Simulation summary

1. Br3 Np1 [P63/m], +1.6% biaxial strain parallel to (0001): GGA-PBEsol a-axis lattice constant 7.912 angstrom, lattice constant c 4.276 angstrom, mass density 6.831 g cm⁻³, mean nearest-neighbor separation 2.991 angstrom, shortest Br nearest-neighbour distance 2.991 angstrom, maximum first-shell Br–neighbour separation r_max 3.623 angstrom; vs experiment: unstrained Br3 Np1 (P63/m): a = 7.917, c = 4.382 Å (diffraction); unstrained Br3 Np1 (α, hexagonal, P63/m): density = 6.62 g/cm³
2. Al5 Co4 Cu1 [R-3m]: r²SCAN a-axis lattice constant 4.024 angstrom, lattice constant c 24.74 angstrom, mass density 6.234 g cm⁻³, mean nearest-neighbor separation 2.437 angstrom, shortest Co nearest-neighbour distance 2.427 angstrom, maximum first-shell Co–neighbour separation r_max 2.873 angstrom
3. HfSc2Pt2Ag3 [Amm2], at 10 GPa: r²SCAN a-axis lattice constant 3.160 angstrom, length of lattice vector b 12.40 angstrom, lattice constant c 7.165 angstrom, mass density 11.62 g cm⁻³, mean nearest-neighbor separation 2.714 angstrom, shortest Hf nearest-neighbour distance 2.677 angstrom
4. Cd2 Se3 Sn2 Te1 [C2/m], under 1 GPa: r²SCAN a-axis lattice constant 13.82 angstrom, length of lattice vector b 4.223 angstrom, lattice constant c 7.230 angstrom, mass density 6.618 g cm⁻³, mean nearest-neighbor separation 2.866 angstrom, shortest Te nearest-neighbour distance 3.014 angstrom
5. Au1 Cu1 In2 Ni2 [Cmmm], +1.5% uniaxial deformation along [001]: r²SCAN a-axis lattice constant 5.293 angstrom, length of lattice vector b 8.763 angstrom, lattice constant c 4.448 angstrom, mass density 9.779 g cm⁻³, mean nearest-neighbor separation 2.592 angstrom, shortest Au nearest-neighbour distance 2.560 angstrom
6. Al2 As3 In1 [Cmc21], -0.75% uniaxial deformation along [001]: HSE a-axis lattice constant 12.32 angstrom, length of lattice vector b 7.119 angstrom, lattice constant c 6.691 angstrom, mass density 4.453 g cm⁻³, mean nearest-neighbor separation 2.484 angstrom, shortest In nearest-neighbour distance 2.630 angstrom
7. Al2 Ba1 O6 Zr1 [P21/c], -2.4% biaxial strain parallel to (001): r²SCAN a-axis lattice constant 5.386 angstrom, length of lattice vector b 5.074 angstrom, lattice constant c 10.70 angstrom, mass density 4.719 g cm⁻³, mean nearest-neighbor separation 1.862 angstrom, shortest Zr nearest-neighbour distance 2.003 angstrom
8. Fe3Si2 [R-3m], -1.5% biaxial strain in the (0001) plane: GGA-PBEsol a-axis lattice constant 4.761 angstrom, lattice constant c 18.09 angstrom, mass density 6.274 g cm⁻³, mean nearest-neighbor separation 2.363 angstrom, shortest Si nearest-neighbour distance 2.357 angstrom, maximum first-shell Si–neighbour separation r_max 2.446 angstrom
9. As2 In5 N2 Sb1 [R3m], +1% uniaxial deformation along [0001]: r²SCAN a-axis lattice constant 4.023 angstrom, lattice constant c 51.73 angstrom, mass density 6.002 g cm⁻³, mean nearest-neighbor separation 2.384 angstrom, shortest Sb nearest-neighbour distance 2.762 angstrom, maximum first-shell Sb–neighbour separation r_max 2.855 angstrom
10. HgCN2 [P21/c]: rev-vdW-DF2 a-axis lattice constant 5.557 angstrom, length of lattice vector b 7.032 angstrom, lattice constant c 6.944 angstrom, mass density 6.348 g cm⁻³, mean nearest-neighbor separation 1.443 angstrom, angle between the a and c axes of the conventional cell 111.9 degrees; vs experiment: a = 5.552 Å (diffraction by Liu et al., on the paper's own axes)
11. Ca1 Cu2 S4 Ti1 [I222], under 3 GPa: r²SCAN a-axis lattice constant 6.081 angstrom, length of lattice vector b 6.566 angstrom, lattice constant c 7.460 angstrom, mass density 3.827 g cm⁻³, mean nearest-neighbor separation 2.326 angstrom
12. Fe2 Sb3 [R-3c]: GGA-PBEsol a-axis lattice constant 6.366 angstrom, lattice constant c 16.03 angstrom, mass density 8.448 g cm⁻³, mean nearest-neighbor separation 2.500 angstrom
13. Be1 Cd3 S2 Se2 [R3m]: r²SCAN a-axis lattice constant 4.055 angstrom, lattice constant c 40.90 angstrom, mass density 4.860 g cm⁻³, mean nearest-neighbor separation 2.432 angstrom
14. Sr2Pt3ZnSb4 [P-4m2]: r²SCAN a-axis lattice constant 4.651 angstrom, lattice constant c 10.90 angstrom, mass density 9.245 g cm⁻³, mean nearest-neighbor separation 2.846 angstrom
15. S2 Se4 Sn3 [P-3m1], ordered, space group P-3m1, 33% unlike pairs: r2SCAN+D3(BJ) a-axis lattice constant 3.771 angstrom, lattice constant c 18.39 angstrom, mass density 5.398 g cm⁻³, mean nearest-neighbor separation 2.655 angstrom
16. C10H4Br2N4S4 [P21/c]: r2SCAN+D3(BJ) a-axis lattice constant 11.35 angstrom, length of lattice vector b 6.042 angstrom, lattice constant c 11.04 angstrom, mass density 2.162 g cm⁻³, mean nearest-neighbor separation 1.349 angstrom, angle between the a and c axes of the conventional cell 108.1 degrees; vs experiment: a = 11.234, b = 6.05, c = 11.38 Å (single crystal, 296 K, single-crystal X-ray diffraction, on the paper's own axes)
17. Cd3 Hg3 S2 Te4 [P3m1]: r²SCAN a-axis lattice constant 4.490 angstrom, lattice constant c 22.07 angstrom, mass density 6.523 g cm⁻³, mean nearest-neighbor separation 2.700 angstrom
18. Ca3 N6 W2 [I4/mmm]: r²SCAN a-axis lattice constant 3.893 angstrom, lattice constant c 19.73 angstrom, mass density 6.351 g cm⁻³, mean nearest-neighbor separation 2.051 angstrom
19. In1 Pd2 Zr1 [P4/mmm]: r²SCAN a-axis lattice constant 3.405 angstrom, lattice constant c 6.346 angstrom, mass density 9.453 g cm⁻³, mean nearest-neighbor separation 2.853 angstrom
20. C13H10N4O5 [C2], under 1 GPa: r2SCAN+D3(BJ) a-axis lattice constant 20.02 angstrom, length of lattice vector b 4.679 angstrom, lattice constant c 6.545 angstrom, mass density 1.737 g cm⁻³, mean nearest-neighbor separation 1.147 angstrom, shortest O nearest-neighbour distance 1.223 angstrom; vs experiment: C13H10N4O5 (C2): a = 20.95, b = 4.712, c = 6.715 Å (single crystal, single-crystal X-ray diffraction, on the paper's own axes)
21. C2 Ca1 [I4/mmm]: GGA-PBEsol a-axis lattice constant 3.825 angstrom, lattice constant c 6.346 angstrom, mass density 2.293 g cm⁻³, mean nearest-neighbor separation 1.688 angstrom, shortest Ca nearest-neighbour distance 2.542 angstrom, maximum first-shell Ca–neighbour separation r_max 2.777 angstrom; vs experiment: a = 3.89, c = 6.38 Å (I, tetragonal), density = 2.22 g/cm³ (tetragonal, 298 K)
22. Cu2 Ni1 Pd3 [P4/mmm]: GGA-PBEsol a-axis lattice constant 2.926 angstrom, lattice constant c 9.029 angstrom, mass density 10.85 g cm⁻³, mean nearest-neighbor separation 2.553 angstrom
23. BaPbTi2O6 [Amm2], +1.6% uniaxial strain along [010]: r²SCAN a-axis lattice constant 7.829 angstrom, length of lattice vector b 5.753 angstrom, lattice constant c 5.739 angstrom, mass density 6.890 g cm⁻³, mean nearest-neighbor separation 2.027 angstrom, shortest O nearest-neighbour distance 1.855 angstrom
24. HfTa2Te6 [C2/m], at 3 GPa: r2SCAN+D3(BJ) a-axis lattice constant 14.49 angstrom, length of lattice vector b 3.700 angstrom, lattice constant c 9.219 angstrom, mass density 9.277 g cm⁻³, mean nearest-neighbor separation 2.774 angstrom, shortest Hf nearest-neighbour distance 2.805 angstrom
25. Cu1 Ru3 Y2 [R-3m], +3.6% biaxial strain parallel to (0001): r²SCAN a-axis lattice constant 5.439 angstrom, lattice constant c 12.64 angstrom, mass density 8.378 g cm⁻³, mean nearest-neighbor separation 2.774 angstrom, shortest Y nearest-neighbour distance 3.069 angstrom, maximum first-shell Y–neighbour separation r_max 3.314 angstrom
26. Na2Li2MgZnTe4 [Cm], +1.2% uniaxial strain along [010]: HSE a-axis lattice constant 17.16 angstrom, length of lattice vector b 4.588 angstrom, lattice constant c 7.838 angstrom, mass density 3.989 g cm⁻³, mean nearest-neighbor separation 2.800 angstrom, shortest Na nearest-neighbour distance 3.116 angstrom
27. Ta4Nb7 [P-1], -1% biaxial strain in the (001) plane: r²SCAN a-axis lattice constant 2.840 angstrom, length of lattice vector b 7.118 angstrom, lattice constant c 9.899 angstrom, mass density 11.58 g cm⁻³, mean nearest-neighbor separation 2.825 angstrom, shortest Nb nearest-neighbour distance 2.803 angstrom
28. Cr1 Te2 [Pnnm], +0.5% biaxial strain parallel to (001): GGA-PBEsol (remark: not the ground state) a-axis lattice constant 5.563 angstrom, length of lattice vector b 6.548 angstrom, lattice constant c 3.831 angstrom, mass density 7.311 g cm⁻³, mean nearest-neighbor separation 2.635 angstrom, shortest Cr nearest-neighbour distance 2.635 angstrom
29. 4H-NbSe2 [P-6m2]: r2SCAN+D3(BJ) a-axis lattice constant 3.460 angstrom, lattice constant c 25.31 angstrom, mass density 6.351 g cm⁻³, mean nearest-neighbor separation 2.596 angstrom; vs experiment: a = 3.44, c = 25.24 Å (4Ha), density = 6.28 g/cm³ (layered hexagonal)
30. S3 Sr1 [P-421m]: HSE a-axis lattice constant 6.739 angstrom, lattice constant c 3.969 angstrom, mass density 3.387 g cm⁻³, mean nearest-neighbor separation 2.320 angstrom
31. Cd3 Mg2 S6 Zn1 [P2/m]: r²SCAN a-axis lattice constant 6.568 angstrom, length of lattice vector b 3.779 angstrom, lattice constant c 9.296 angstrom, mass density 4.633 g cm⁻³, mean nearest-neighbor separation 2.543 angstrom, angle between the a and c axes of the conventional cell 90.48 degrees
32. C12H11Cl3CoN6 [P-1], at 2 GPa: r2SCAN+D3(BJ) a-axis lattice constant 6.288 angstrom, length of lattice vector b 9.577 angstrom, lattice constant c 11.94 angstrom, mass density 1.949 g cm⁻³, mean nearest-neighbor separation 1.246 angstrom, shortest Cl nearest-neighbour distance 2.008 angstrom; vs experiment: C12H11Cl3CoN6 (P-1): a = 6.717, b = 9.674, c = 12.513 Å (single crystal, 100 K, single-crystal X-ray diffraction, on the paper's own axes)